Calculated properties

As measured, BeO (P63mc) has a transverse speed of sound of 7.03 km/s (ceramic, sample density 2.84 g/cm3, not fully dense). As measured, BeO (hexagonal, P63mc) has a Debye temperature of 1260 K. Within DFT (PBEsol), β-BeO is found to have a transverse speed of sound in a polycrystal of 6.654 km/s and an elastic Debye temperature of 1140 K.
ordered Mg0.75Cd0.25Te (P-43m) was studied in PET-OMAD-S (machine-learned potential), where its transverse speed of sound in a polycrystal equals 1.532 km/s and its elastic Debye temperature equals 159.7 K.
Within PET-OMAD-S (machine-learned potential), Li2MgAg3 (P-3m1) is found to have a transverse speed of sound in a polycrystal of 1.623 km/s and an elastic Debye temperature of 215.8 K.
ordered CuBr0.5Cl0.5 (P-4m2) was studied in DFT (PBEsol), where its transverse speed of sound in a polycrystal equals 1.535 km/s and its elastic Debye temperature equals 190.3 K.
Measurements on Mo3Si (Pm-3n) find a Debye temperature of 560 K (polycrystal, calorimetric, low-temperature specific heat). Within DFT (PBEsol), A15 Mo3Si (Pm-3n) (remark: doubtful) is found to have a transverse speed of sound in a polycrystal of 3.911 km/s and an elastic Debye temperature of 533.2 K.
ordered Sr0.25Ca0.75S (Pm-3m) was studied in DFT (PBEsol), where its transverse speed of sound in a polycrystal equals 3.651 km/s and its elastic Debye temperature equals 419.7 K.
Within PET-OMAD-S (machine-learned potential), Y4BiAs3 (Pm-3m) is found to have a transverse speed of sound in a polycrystal of 2.584 km/s and an elastic Debye temperature of 290.4 K.
Within DFT (PBEsol), KNaCl2 (P4/mmm) is found to have a transverse speed of sound in a polycrystal of 2.383 km/s and an elastic Debye temperature of 264.4 K.
As measured, unstrained Mg2Si (Fm-3m) has a Debye temperature of 578 K (from elastic constants, from measured elastic constants). Mg2Si (Fm-3m) (-3% uniaxial strain along [001]) was studied in DFT (PBEsol), where its transverse speed of sound in a polycrystal equals 4.697 km/s and its elastic Debye temperature equals 562.9 K.
tetragonal PtS (under uniaxial strain of -1.5% in the [001] direction) was studied in DFT (PBEsol), where its transverse speed of sound in a polycrystal equals 1.766 km/s and its elastic Debye temperature equals 226.1 K.
Within PET-OMAD-S (machine-learned potential), CuAgAl2S4 (I-4) is found to have a transverse speed of sound in a polycrystal of 2.541 km/s and an elastic Debye temperature of 317.4 K.
YLu3Ni4Sb4 (P-43m) was studied in DFT (PBEsol), where its transverse speed of sound in a polycrystal equals 2.671 km/s and its elastic Debye temperature equals 325.3 K.
Within PET-OMAD-S (machine-learned potential), ordered Zr0.5Ti0.5C (P4/mmm) is found to have a transverse speed of sound in a polycrystal of 4.945 km/s and an elastic Debye temperature of 724.6 K.
Experiment gives Nb0.5Mo0.5 (alloy, bcc, Im-3m) a Debye temperature of 380 K (calorimetric). NbMo (Cmme) was studied in vdW-DF, where its transverse speed of sound in a polycrystal equals 2.853 km/s and its elastic Debye temperature equals 367.9 K.
Within DFT (PBEsol), ordered In0.25Al0.75P (P-4m2) is found to have a transverse speed of sound in a polycrystal of 3.681 km/s and an elastic Debye temperature of 438.6 K.
PtCu2 (Immm) was studied in DFT (PBEsol), where its transverse speed of sound in a polycrystal equals 2.092 km/s and its elastic Debye temperature equals 300.5 K.